Calculated properties

Task: estimate the r2SCAN+D3(BJ) result for tetragonal Ca3Sc2O6 [I4/mmm, No. 139] (remark: without LO-TO splitting).
Answer: maximum zone-center phonon frequency (no LO-TO splitting) 728 cm⁻¹

Q: What does DFT (LDA) give for LuZrPd2Sb2 [P-3m1]?
A: The mean atomic volume is 19.4 Å³/atom.

Q: What does DFT-HSE06 give for tetragonal Cs2Mg2PAs [P4mm, No. 99] (remark: doubtful)?
A: The directionally averaged hole effective mass (harmonic mean) is 0.760 mₑ.

Task: estimate the DFT-PBEsol result for rhombohedral KSc2NbO6 [R3, No. 146].
Answer: c33 206.4 GPa, c44 49.53 GPa, isotropic Poisson ratio (VRH) 0.307, polycrystalline P-wave velocity 7.130 km/s, transverse wave speed cT in a polycrystalline solid 3.764 km/s and θD from the mean sound velocity 537.9 K

Task: estimate the SevenNet-0 (machine-learned potential) result for tetragonal BaNi2Si2O7 [I4/mmm, No. 139] (remark: not the ground state).
Answer: mean atomic volume 10.2 Å³/atom

Task: estimate the optB88-vdW result for Cd2Zn3S3Se2 [Imm2] (+3% biaxial strain in the (010) plane).
Answer: E_strained − E_unstrained 12.85 meV atom⁻¹ and average in-plane stress (σxx + σyy)/2 (tensile > 0) 3.005 GPa

Experimentally, CuInS2 (I-42d) has a volume of 21.22 Å³/atom (diffraction).
Task: estimate the DFT-PBEsol result for trigonal copper indium disulfide [P3m1, No. 156].
Answer: mean atomic volume 18.9 Å³/atom

Q: What does HSEsol give for orthorhombic tin triphosphide [Pmm2, No. 25]?
A: The D(E) averaged from about 0.2 eV below to about 0.2 eV above EF is 0.215 states/eV per atom.

Task: estimate the DFT (LDA) result for TiZrS2Se2 [P-3m1] (at 6 GPa).
Answer: D(E) averaged from about 0.2 eV below to about 0.2 eV above EF 0.230 states/eV per atom

Q: What does DFT-HSE06 give for monoclinic ordered Cd0.25Zn0.75Te [Pm, No. 6]?
A: The computed minimum direct band gap is 1.939 eV.

Task: estimate the MS-PBEl result for tetragonal RbF2 [I4/mmm, No. 139] (+2% uniaxial strain parallel to [100]).
Answer: mean atomic volume 21.7 Å³/atom

Task: estimate the DFT-HSE06 result for trigonal ordered Cd0.625Hg0.375S [P3m1, No. 156] (remark: without LO-TO splitting).
Answer: maximum zone-center phonon frequency (no LO-TO splitting) 294 cm⁻¹

Task: estimate the DFT-PBEsol result for rhombohedral CsErS2 [R-3m, No. 166] ((0001) plane strained biaxially by +2.4%).
Answer: softest optical mode frequency at q = 0 (negative if unstable) 55.33 cm⁻¹

Task: estimate the DFT-r2SCAN result for orthorhombic ZrTi3Pb2O4 [Amm2, No. 38].
Answer: theoretical density 7.692 g/cm³, average nearest-neighbour interatomic distance 2.260 Å, unit cell dimension a 5.023 Å, b 5.021 Å, unit cell dimension c 12.21 Å and mean interatomic distance between zirconium and its 4 nearest neighbouring atoms 2.098 Å

Task: estimate the DFT-r2SCAN result for tetragonal NbTiGe [I4/mmm, No. 139] (at the lattice parameters of NbNiGe).
Answer: D(E) averaged from about 0.2 eV below to about 0.2 eV above EF 0.721 states/eV per atom, Drude plasma energy ħω_p averaged over directions 3.897 eV, ħω_p,ab 4.055 eV, intraband plasma energy for polarisation parallel to the c axis 3.559 eV, orientationally averaged ρλ figure of merit 11.87 10⁻¹⁶ Ω m² and ρλ figure of merit for basal-plane transport 10.91 10⁻¹⁶ Ω m²

Task: estimate the HSEsol result for trigonal MgLaNi2P2 [P-3m1, No. 164].
Answer: mean atomic volume 15.4 Å³/atom

Task: estimate the DFT-HSE06 result for tetragonal WMoSn [I4/mmm, No. 139] (under 1.5 GPa).
Answer: D(E) averaged from about 0.2 eV below to about 0.2 eV above EF 0.221 states/eV per atom

Task: estimate the r2SCANh result for orthorhombic B2PN [Amm2, No. 38].
Answer: computed band gap 1.09 eV

Q: What does DFT-HSE06 give for cubic Rb2HgZnF6 [Fm-3m, No. 225]?
A: The computed band gap is 3.68 eV.

Q: What does MACE-MPA-0 (machine-learned potential) give for Zr2Ag3Ge [Pmm2] (on the lattice of Zr2Zn3Ge)?
A: The softest optical mode frequency at q = 0 (negative if unstable) is -54.78 cm⁻¹.

Q: What does PET-OMat-S (machine-learned potential) give for tetragonal Nb3IrNi2 [P4/mmm, No. 123]?
A: The c44 is 98.55 GPa, the isotropic Poisson ratio (VRH) is 0.358, the polycrystalline P-wave velocity is 5.110 km/s, the transverse wave speed cT in a polycrystalline solid is 2.401 km/s and the θD from the mean sound velocity is 325.9 K.

Task: estimate the LDA+U result for rhombohedral CdB2TiO6 [R-3, No. 148].
Answer: average ε∞ 4.579, mean long-wavelength refractive index 2.140 and birefringence Δn (ne − no) -0.189

Task: estimate the DFT-r2SCAN result for orthorhombic LuAuOS [Cmme, No. 67].
Answer: softest optical mode frequency at q = 0 (negative if unstable) 18.84 cm⁻¹

Experimentally, unstrained Sb2S3 (Pnma) has a smallest direct gap of 1.72 eV (single crystal, direct, optical absorption).
Q: What does r2SCAN+D4 give for monoclinic diantimony trisulfide [P21/c, No. 14] ((010) plane strained biaxially by +1.6%)?
A: The computed minimum direct band gap is 1.957 eV.